First-principles data

wurtzite AlAs [P63mc] by r²SCAN => calculated maximum bandgap in the neighbourhood of the Fermi energy 2.126 eV, calculated energy gap between occupied and unoccupied states 2.126 eV [experiment: AlAs (F-43m): band gap 2.23 eV]
In3Ga2P2As3 [Cm, No. 8], neutral In_Ga center (next to 3 As and 1 P), 30-atom cell by HSE => calculated maximum bandgap in the neighbourhood of the Fermi energy 0.998 eV, calculated energy gap between occupied and unoccupied states 0.998 eV
HgZn5Se3Te3 [Cm] by HSE => calculated maximum bandgap in the neighbourhood of the Fermi energy 1.426 eV, calculated energy gap between occupied and unoccupied states 1.426 eV
BeCd3S4 [P-43m], Bi substituting for S, 1 in 16 by HSE => calculated maximum bandgap in the neighbourhood of the Fermi energy 0.908 eV, calculated energy gap between occupied and unoccupied states 0.125 eV, net spin magnetic moment per cell 1 μB, highest spin moment of any atom 0.306 μB
alpha-SrSiO3 [C2/c], B substituting for Si (site 1 of 2), 1 in 6 by HISS => calculated maximum bandgap in the neighbourhood of the Fermi energy 3.843 eV, calculated energy gap between occupied and unoccupied states 3.260 eV, net spin magnetic moment per cell 1 μB, highest spin moment of any atom 0.385 μB
NaCuZr2F11 [P-1], neutral F vacancy (site 5 of 6), 30-atom cell by r2SCAN0 (remark: doubtful) => calculated maximum bandgap in the neighbourhood of the Fermi energy 3.076 eV
potassium manganese fluoride (K2MnF6) [Fm-3m, No. 225] by evGW@r2SCAN => calculated maximum bandgap in the neighbourhood of the Fermi energy 9.335 eV, calculated energy gap between occupied and unoccupied states 9.335 eV
HgGeF6 [R-3, No. 148], Zn_Hg center, 1 in 4 by HISS => calculated maximum bandgap in the neighbourhood of the Fermi energy 6.189 eV, calculated energy gap between occupied and unoccupied states 6.189 eV
niobium rhodium arsenide (Nb4Rh5As5) [C2, No. 5], Pt_Rh center (7-fold site), 1 in 10 by r2SCAN+rVV10 => calculated maximum bandgap in the neighbourhood of the Fermi energy 0.993 eV, calculated energy gap between occupied and unoccupied states 0.000 eV
Sn3GeSi2 [Cm, No. 8] by HSE => calculated maximum bandgap in the neighbourhood of the Fermi energy 0.642 eV, calculated energy gap between occupied and unoccupied states 0.642 eV
HgZn7S7Te [Pm, No. 6], Cl_S center (site 4 of 7), 14.3% Cl by r2SCAN+SOC => calculated maximum bandgap in the neighbourhood of the Fermi energy 0.480 eV, calculated energy gap between occupied and unoccupied states 0.000 eV
magnesium cadmium tin oxide (MgCd3Sn2O6) [Pm, No. 6], neutral Vac_Sn center (site 1 of 2), 24-atom cell by SCAN+rVV10 => calculated maximum bandgap in the neighbourhood of the Fermi energy 0.694 eV, calculated energy gap between occupied and unoccupied states 0.694 eV
CoPS [Pca2_1, No. 29], Ni_Co center, 1 in 8 by HSE => calculated maximum bandgap in the neighbourhood of the Fermi energy 1.456 eV, calculated energy gap between occupied and unoccupied states 0.000 eV [experiment: undoped CoPS (pyrite-type derivative, tetragonal): band gap 0.4 eV (298 K)]
rubidium chromium selenide (RbCrSe2) [R-3m, No. 166] by r²SCAN => calculated maximum bandgap in the neighbourhood of the Fermi energy 1.255 eV, calculated energy gap between occupied and unoccupied states 1.255 eV
Ga3Al3P4As2 [P-4m2, No. 115], neutral Cu_i center, 24-atom cell by GGA-PBEsol => calculated maximum bandgap in the neighbourhood of the Fermi energy 0.523 eV, calculated energy gap between occupied and unoccupied states 0.000 eV
TiI2O7 [Cmc2_1, No. 36], neutral I_i center, 40-atom cell by HSE (remark: doubtful: the cells may differ in a second way, such as a distortion that only some of them made, so their differences needn't come from the stated change) => calculated maximum bandgap in the neighbourhood of the Fermi energy 2.232 eV
Ga3Al2P5 [C2] by PBE0-1/3 => calculated maximum bandgap in the neighbourhood of the Fermi energy 3.418 eV, calculated energy gap between occupied and unoccupied states 3.418 eV
HfSn2S2Se4, N_S center in a sheet, 1 in 6 by HSE => calculated maximum bandgap in the neighbourhood of the Fermi energy 1.002 eV, calculated energy gap between occupied and unoccupied states 0.000 eV
Zn7S4Se3 [R3m, No. 160], P_Se center (site 1 of 3), 1 in 9 by HSE => calculated maximum bandgap in the neighbourhood of the Fermi energy 2.282 eV, calculated energy gap between occupied and unoccupied states 0.000 eV
NaH3O2 [Pbca, No. 61], neutral Vac_O center (3-fold site), 48-atom cell by rVV10 => calculated maximum bandgap in the neighbourhood of the Fermi energy 3.748 eV, calculated energy gap between occupied and unoccupied states 3.748 eV
LaTaO4 [Cmc21], Rh substituting for Ta, 1 in 4 by CAM-B3LYP (remark: doubtful) => calculated maximum bandgap in the neighbourhood of the Fermi energy 5.221 eV, calculated energy gap between occupied and unoccupied states 5.221 eV
Y8Zn4Ge4AsN15 [Cm, No. 8] by DD-r2SCANH => calculated maximum bandgap in the neighbourhood of the Fermi energy 2.282 eV, calculated energy gap between occupied and unoccupied states 2.282 eV
LiCoPO4 [C2/c, No. 15], neutral P_Co center, 42-atom cell by r²SCAN (remark: doubtful: two programs disagree under PBEsol) => calculated maximum bandgap in the neighbourhood of the Fermi energy 1.167 eV [experiment: undoped LiCoPO4 (Pnma): optical gap 4.6 eV (powder, main absorption edge in diffuse reflectance)]
Cu2MnSiSe4 [I-42m, No. 121] by HSE => calculated maximum bandgap in the neighbourhood of the Fermi energy 1.843 eV, calculated energy gap between occupied and unoccupied states 1.843 eV, highest spin moment of any atom 4.478 μB
indium aluminum nitride (In5Al3N8) [Pm, No. 6], neutral Vac_In center (site 1 of 4), 32-atom cell by HISS => calculated maximum bandgap in the neighbourhood of the Fermi energy 1.848 eV, calculated energy gap between occupied and unoccupied states 1.848 eV, net spin magnetic moment per cell 3 μB, highest spin moment of any atom 0.724 μB
tantalum vanadium oxide (Ta2VO6) [C2/m, No. 12], neutral Va_O center (next to 1 Ta), 36-atom cell by GW (G0W0@r2SCAN) => calculated maximum bandgap in the neighbourhood of the Fermi energy 1.625 eV, calculated energy gap between occupied and unoccupied states 1.625 eV
Cu2FeSiS4 [Pmn21], Ge substituting for Si, 1 in 4 by HSE => calculated maximum bandgap in the neighbourhood of the Fermi energy 1.947 eV, calculated energy gap between occupied and unoccupied states 1.947 eV, net spin magnetic moment per cell 16 μB, highest spin moment of any atom 3.488 μB
Li2H4O2BrI [Pmm2, No. 25], S_O center (site 1 of 2), 1 in 8 by HSE => calculated maximum bandgap in the neighbourhood of the Fermi energy 4.957 eV, calculated energy gap between occupied and unoccupied states 4.957 eV
calcium tin fluoride (CaSnF6) [Fm-3m, No. 225] by HSE => calculated maximum bandgap in the neighbourhood of the Fermi energy 8.006 eV, calculated energy gap between occupied and unoccupied states 8.006 eV
zircon (ZrSiO4) by BLYP => calculated maximum bandgap in the neighbourhood of the Fermi energy 4.548 eV, calculated energy gap between occupied and unoccupied states 4.548 eV [experiment: band gap 6.5 eV (body-centred tetragonal, approximate)]
beryllium copper tin telluride (BeCu2SnTe4) [I-4, No. 82], Ag_Cu center (site 1 of 2), 1 in 8 by PBE0 (remark: doubtful) => calculated maximum bandgap in the neighbourhood of the Fermi energy 1.534 eV
cesium lanthanum indium iodide (CsLaIn2I6) [R3, No. 146], Cd_In center (site 1 of 2), 12.5% Cd by r²SCAN => calculated maximum bandgap in the neighbourhood of the Fermi energy 0.807 eV, calculated energy gap between occupied and unoccupied states 0.315 eV